Calculated properties

r2SCAN gives InGaAsSb (Pmm2) a formation energy from the elements of -0.28 eV/atom.
rev-vdW-DF2 predicts that clausthalite (PbSe) has an average volume per atom of 30.4 A^3/atom. Experiment gives it a volume of 28.45 Å³/atom (120 K, diffraction).
Stillinger-Weber (force field) predicts that hexagonal CdTe (P63mc) (+1.6% biaxial strain in the (0001) plane, other dimensions held) has a lowest Γ-point phonon frequency excluding acoustic modes (imaginary reported as negative) of 47.36 cm-1.
LDA gives chalcopyrite CuAlS2 (-1% uniaxial strain along [001]) an average volume per atom of 17.7 A^3/atom. Experimentally, unstrained CuAlS2 (I-42d) has a volume of 18.38 Å³/atom (diffraction).
PBEsol gives Ti2Si3C3Sn2 (P3m1) an average DOS within approximately ±0.2 eV of the Fermi level of 0.560 states/eV per atom, a spin polarisation in the vicinity of the Fermi level of 12.84 % and a maximum spin magnetic moment on a single atom of 0.370 μB.
PET-OMAD-S (machine-learned potential) predicts that an isolated sheet of GeSe (+1.2% uniaxial strain along a shortest lattice vector) has a lowest Γ-point phonon frequency excluding acoustic modes (imaginary reported as negative) of 71.86 cm-1.
LDA gives Al3NPSb (Cm) (+0.5% uniaxial strain along [100]) an average volume per atom of 18.1 A^3/atom.
WC gives Fe4Co5Ni (P4/mmm) an average DOS within approximately ±0.2 eV of the Fermi level of 0.885 states/eV per atom, a spin polarisation in the vicinity of the Fermi level of -66.37 % and a maximum spin magnetic moment on a single atom of 2.788 μB.
AM05 predicts that MgHfTiO5 (Amm2) has a hole effective mass (harmonic mean over directions) of 3.089 mₑ.
rVV10 predicts that FeOCl-type ZrNCl has a computed band gap of 1.85 eV. In the lab, ZrNCl (R-3m) shows a band gap of 2.5 eV.
LDA gives PbCaZr2O6 (P4/mmm) (remark: doubtful) a CBM effective mass of 0.69 mₑ.
LDA predicts that ordered Ga0.75Al0.25As (P3m1) (at 4 GPa) has an average volume per atom of 21.1 A^3/atom.
PBEsol predicts that MgNb2O6 (P2/c) has a CBM effective mass of 4.09 mₑ.
PBEsol gives In2GaAlSe6 (Cm) a formation energy from the elements of -0.51 eV/atom.
PBE gives KBiHf2O6 (Amm2) (+2.4% biaxial strain in the (001) plane) (remark: doubtful) a CBM effective mass of 1.14 mₑ.
HSE06 gives SbAlP2 (P-4m2) a computed band gap of 0.00 eV.
PBEsol predicts that In2AlP2Sb (Imm2) (+0.75% biaxial strain in the (100) plane) (remark: without LO-TO splitting) has a maximum zone-center phonon frequency (no LO-TO splitting) of 365 cm-1.
vdW-DF-C09 gives Mo2Pt3 (P-3m1) (remark: doubtful: it includes the strain energy of another functional's geometry) a formation energy from the elements of 0.07 eV/atom.
PBE gives FeB-type TiSi (Pnma) (-3% uniaxial strain along [100], other dimensions held) a computed band gap of 0.00 eV. When unstrained TiSi (Pnma) is measured, the band gap is 0 eV (metallic, no gap).
MACE-MPA-0 (machine-learned potential) gives MgIn2SiO6 (I4/m) an average volume per atom of 10.5 A^3/atom.
LAK gives PbSi2N4 (P21/m) a computed band gap of 1.47 eV.
PBE predicts that BaFe3Pb6 (Cmcm) has a maximum spin magnetic moment on a single atom of 2.510 μB.
PBEsol predicts that CdZnGa4O8 (F-43m) (+2.4% uniaxial strain along [110]) has a CBM effective mass of 0.21 mₑ.
PBEsol gives MnP-type PtGe (Pnma) (-3.6% biaxial strain in the (001) plane, other dimensions held) an average DOS within approximately ±0.2 eV of the Fermi level of 0.224 states/eV per atom, an E_strain of 56.30 meV/atom and an average in-plane normal stress (+ tensile, − compressive) of -16.80 GPa.
rVV10 predicts that PtS2 (P-3m1) (+2% biaxial strain in the (0001) plane) has a lowest Γ-point phonon frequency excluding acoustic modes (imaginary reported as negative) of 265.5 cm-1.
PBE+D3(BJ) gives HfTaS3Se (P3m1) (-1.5% uniaxial strain along [1-100]) an average volume per atom of 20.4 A^3/atom.
PBE predicts that ZrNbBSi (R3m) (on the lattice of ZrNbCSi) has an average DOS within approximately ±0.2 eV of the Fermi level of 0.373 states/eV per atom and a mean Fermi velocity ⟨v_F⟩ of 4.247 10⁵ m/s.
rSCAN gives HfV4S5Se5 (P3m1) a magnetization M of 0.28 μB per atom.
LDA gives Pb2TiSnO6 (I4mm) (-0.8% biaxial strain in the (001) plane) a hole effective mass (harmonic mean over directions) of 0.567 mₑ.
PBEsol gives TiHfCSi (R3m) (at 6 GPa) an average DOS within approximately ±0.2 eV of the Fermi level of 0.371 states/eV per atom and a mean Fermi velocity ⟨v_F⟩ of 5.062 10⁵ m/s.
PBEsol predicts that ordered Si0.5Ge0.5 (Cm) has a computed lowest direct band-gap energy E_dir of 0.671 eV.
PBE+D3 predicts that ordered InP0.5As0.5 (P-4m2) has a lowest Γ-point phonon frequency excluding acoustic modes (imaginary reported as negative) of 56.47 cm-1.